* InGaSSe [C2/m], arsenic incorporated on the sulfur sublattice (AsS), 1 of 6 replaced: HSE06+D3(BJ) computed max. energy gap near EF 1.328 eV, computed energy gap between occupied and unoccupied states 0.000 eV
* Ga2AlN3 [P31m]: LAK computed max. energy gap near EF 3.520 eV, computed energy gap between occupied and unoccupied states 3.520 eV [experimental value: Ga2AlN3 (alloy, P63mc): band gap = 4.09 eV (film, photoluminescence peak)]
* akimotoite (magnesium metasilicate) [R-3]: hybrid DFT (HSE06) computed max. energy gap near EF 8.139 eV, computed energy gap between occupied and unoccupied states 8.139 eV [experimental value: MgSiO3 (enstatite, Pbca): band gap = 8.8 eV (300 K, normal-incidence specular reflectance)]
* ZrSnS3Se [Pmn21], Ga substituting for Sn, 1 in 4: HSE06+D3(BJ) computed max. energy gap near EF 0.488 eV, computed energy gap between occupied and unoccupied states 0.000 eV
* calcium orthostannate [Pbam]: DFT (LDA) computed max. energy gap near EF 2.799 eV, computed energy gap between occupied and unoccupied states 2.799 eV [experimental value: band gap = 5.05 eV]
* SrSnO3 [Imma], Pt substituting for Sn, 1 in 6: HISS+SOC computed max. energy gap near EF 4.371 eV, computed energy gap between occupied and unoccupied states 4.371 eV [experimental value: SrSnO3 (Pnma): optical gap = 3.88 eV (298 K, direct allowed transition, undoped, UV-visible absorption)]
* ScInAlN3 [C2/c]: hybrid DFT (HSE06) computed max. energy gap near EF 3.126 eV, computed energy gap between occupied and unoccupied states 3.126 eV
* wolframite nickel tungstate: hybrid DFT (HSE06) (remark: not the ground state) computed max. energy gap near EF 3.642 eV, computed energy gap between occupied and unoccupied states 3.642 eV, largest atomic spin magnetic moment 1.757 μ_B [experimental value: band gap = 3.0 eV (monoclinic wolframite, powder, 300 K, optical absorption), ordered moment = 2.25 μB (single crystal, for Ni, single-crystal neutron diffraction)]